Simulation summary

Crystal & Space group & System & Method & Calculated band gap [eV] & lab value \\
\hline
HgGa$_4$As$_4$S & #160 & - & HSE06 & 1.1 & - \\
InSiS3 & P-31m & start: r²SCAN & GW (G0W0@r2SCAN) & 3.0 & - \\
titania-II & - & - & HSE06 & 4.2 & TiO2 (Pbcn): band gap 3.18 eV (powder, nanostructure, valence-loss EELS and UV-VIS diffuse reflectance) \\
ZnAlSbTe & R3m & - & HSE06 & 2.0 & - \\
Ca$_3$Ga$_4$O$_9$ & #35 & - & HSE06 & 4.5 & - \\
ZnGa$_2$GeN$_4$ & #121 & - & r2SCAN+rVV10 & 2.1 & ZnGa2GeN4 (alloy, P63mc): band gap 3.02 eV \\
scheelite-type europium(II) molybdate & - & - & HSE06 & 0.9 & - \\
SrMnBiF & #129 & - & HSE06 & 1.3 & - \\